tetragonal Sb2SrZn2 (space group P-4m2, No. 115)
functional: LDA
calculated band gap: 0.00 eV
lab value: Sb2SrZn2 (P-3m1): band gap 0.27 eV (polycrystal, thermal gap from the Seebeck maximum)

tetragonal GeMgO6Sc2 (space group P4/mmm, No. 123)
functional: r²SCAN
calculated band gap: 1.33 eV

SnReS4 (space group P2/m), at 6 GPa
functional: r2SCAN+rVV10
calculated band gap: 0.00 eV

monoclinic CoNi3Si4 (space group Pm, No. 6), +1% uniaxial strain along [010]
functional: r2SCAN+rVV10
calculated band gap: 0.00 eV

hexagonal AlGaIn2O6 (space group P-6m2, No. 187), +1.6% uniaxial strain along [0001], other dimensions held
functional: HSE06@PBE
calculated band gap: 3.02 eV

hexagonal GeSi (space group P63mc, No. 186), on the lattice of SiSn
functional: HSE06
calculated band gap: 0.00 eV
lab value: Si0.5Ge0.5 (alloy, amorphous): optical gap 1.43 eV (film, hydrogenated a-Si,Ge:H, about 50 at.% Ge, magnetron sputtered, Tauc plot)

tetragonal N2NbZr (space group P4/mmm, No. 123)
functional: SCAN
calculated band gap: 0.00 eV

AlCuI4, 2D slab
functional: PBE
calculated band gap: 0.56 eV

rhombohedral yttrium monoaluminate (YAlO3) (space group R-3c, No. 167)
functional: r²SCAN
calculated band gap: 5.72 eV

monoclinic Ge5Si4Sn (space group Cm, No. 8)
functional: GFN1-xTB (tight binding)
calculated band gap: 0.34 eV

cubic manganese diselenide (MnSe2) (space group Pa-3, No. 205)
functional: HSE06
calculated band gap: 0.00 eV

orthorhombic Al2InP3 (space group Cmc21, No. 36), -1.5% biaxial strain in the (001) plane
functional: HSE06@PBE
remark: doubtful: the k-points may have missed a band edge, or a crossing of bands
calculated band gap: 2.57 eV

trigonal AlInN2 (space group P3m1, No. 156), -1.5% uniaxial strain along [0001]
functional: r²SCAN
calculated band gap: 1.13 eV
lab value: Al0.5In0.5N (alloy, wurtzite, P63mc): optical gap 2.56 eV (film, sputtered on sapphire, degenerate n-type 10^20-10^21 cm-3, Burstein-Moss shifted)

monoclinic Ge2HfN4 (space group Pm, No. 6), +4.5% biaxial strain in the (010) plane, other dimensions held
functional: PBEsol
calculated band gap: 0.93 eV

wurtzite aluminium nitride
functional: GW (G₀W₀@PBE)
calculated band gap: 5.54 eV
lab value: band gap 5.9 eV

tetragonal FeRuSi2 (space group P4/mmm, No. 123), at 6 GPa
functional: PBEsol
calculated band gap: 0.00 eV